Computed values

a calculation of Ce³⁺'s light (PBEsol ΔSCF and a learned potential's force constants) gives orthorhombic AlLaSrBaO5 in Ima2, #46 a spectral width of each of the two Ce³⁺ luminescence bands at T = 300 K of 236 meV.